{"formula": "MoWO6", "sg": "Imma, #74", "case": "+1% [010] uniaxial strain", "xc": "GGA-PBEsol", "computed lowest direct bandgap [eV]": 0.183}
{"formula": "ZrHfBa2O6", "sg": "P4/mmm, #123", "case": "+2.25% [001] uniaxial strain", "xc": "PET-MAD-S 1.6+D3(BJ) (machine-learned potential)", "volume per atom [A^3/atom]": 14.8}
{"formula": "Sn3CuAu2", "sg": "P-3m1, #164", "xc": "GGA-PBE", "density of states within about 0.4 eV of the Fermi energy [states/eV per atom]": 0.338}
{"formula": "HfZrSi2", "sg": "Pmmm, #47", "xc": "vdW-DF-cx", "density of states within about 0.2 eV of the Fermi energy [states/eV per atom]": 0.435, "mean Fermi velocity ⟨vF⟩ [10⁵ m/s]": 4.491}
{"formula": "Zn2Ni5Fe3", "sg": "P4/mmm, #123", "case": "(001) biaxial strain, ε = +0.75%", "xc": "GGA-PBE", "a [Å]": 2.599, "unit-cell parameter c [Å]": 17.31, "D_calc [g/cm^3]": 8.401, "avg. NN distance rNN [Å]": 2.512, "shortest center-to-vertex distance in the Fe coordination polyhedron [Å]": 2.496, "distance from iron to the furthest atom in its first coordination sphere [Å]": 2.599}
{"formula": "CrWO6", "sg": "P4/mmm, #123", "xc": "r²SCAN", "density of states within about 0.2 eV of the Fermi energy [states/eV per atom]": 0.400}
{"formula": "Li4Cl3Br", "sg": "C2/m, #12", "case": "+3% biaxial strain parallel to (001), zero out-of-plane strain", "xc": "HSE06@PBE", "computed energy band gap [eV]": 6.54}
{"formula": "MgZnO2", "sg": "R3m", "case": "at 0.5 GPa", "experiment": "MgZnO2 (alloy, P63mc): band gap = 4.5 eV (film)", "xc": "PBE0@PBE", "computed lowest direct bandgap [eV]": 4.200}
{"formula": "Mn2Ti", "sg": "P63/mmc, #194", "xc": "LDA", "density of states within about 0.4 eV of the Fermi energy [states/eV per atom]": 1.341}
{"formula": "MnNaK3O4", "sg": "C2/c, #15", "xc": "r²SCAN", "net magnetization [μB per atom]": 0.00}
{"formula": "NiCsBF6", "sg": "Imma, #74", "xc": "PBE+U", "net magnetization [μB per atom]": 0.00}
{"formula": "WTl2Cl6", "sg": "Fm-3m, #225", "xc": "revPBE", "volume per atom [A^3/atom]": 31.9}
{"formula": "Ga2InN3", "sg": "Imm2, #44", "xc": "GGA-PBEsol", "a [Å]": 3.278, "lattice parameter b [Å]": 9.884, "unit-cell parameter c [Å]": 4.671, "D_calc [g/cm^3]": 6.501, "avg. NN distance rNN [Å]": 1.976}
{"formula": "Al2RhRu3Ti2", "sg": "P4/mmm, #123", "xc": "PET-OMAD-S (machine-learned potential)", "min. optical phonon freq. at Γ (imag. as negative) [1/cm]": 89.13}
{"formula": "HfZrCN", "sg": "P-6m2", "xc": "MACE-MPA-0 (machine-learned potential)", "volume per atom [A^3/atom]": 12.5}
{"formula": "delafossite RhCuO2", "experiment": "optical gap = 1.9 eV (roughly, at an unstated temperature, by diffuse reflectance, on a powder)", "xc": "r²SCAN", "computed energy band gap [eV]": 1.03}
{"formula": "Pd6FeMn", "sg": "P4/mmm, #123", "case": "(001) biaxial strain, ε = +1.5%", "xc": "RPBE", "density of states within about 0.2 eV of the Fermi energy [states/eV per atom]": 0.700, "spin polarization ratio near the Fermi energy [%]": -20.25, "largest local magnetic moment (spin contribution) [μ_B]": 4.041}
{"formula": "Mo2WTaS8", "sg": "P3m1, #156", "xc": "GFN1-xTB (tight binding)", "remark": "without LO-TO splitting", "highest Γ-point phonon frequency [1/cm]": 441}
{"formula": "AlTlMg2Cl8", "sg": "Cmmm, #65", "case": "at 2 GPa", "xc": "HSE06@PBE", "computed energy band gap [eV]": 2.79}
{"formula": "TiHfPb2O6", "sg": "Amm2, #38", "xc": "GGA-PBEsol", "remark": "doubtful", "mean bond length between the Hf site and its 6 nearest neighbours [Å]": 2.069}
{"formula": "Rb5PBr2", "sg": "P4/mmm, #123", "xc": "GGA-PBEsol", "D_calc [g/cm^3]": 2.175, "avg. NN distance rNN [Å]": 3.332, "a [Å]": 6.014, "unit-cell parameter c [Å]": 13.05, "mean bond length between the Br site and its 5 nearest neighbours [Å]": 3.287}
{"formula": "Al2Ga3InN6", "sg": "Cm, #8", "case": "-1% [010] uniaxial strain", "xc": "GGA-PBE", "volume per atom [A^3/atom]": 12.0}
{"formula": "InSb", "sg": "F-43m", "case": "on the lattice of GaSb", "experiment": "unstrained InSb (sphalerite, F-43m): band gap = 0.17 eV (300 K, direct)", "xc": "GGA-PBE", "computed energy band gap [eV]": 0.55}
{"formula": "Cr4HfVC4", "sg": "C2/m", "xc": "r²SCAN", "net magnetization [μB per atom]": 0.50}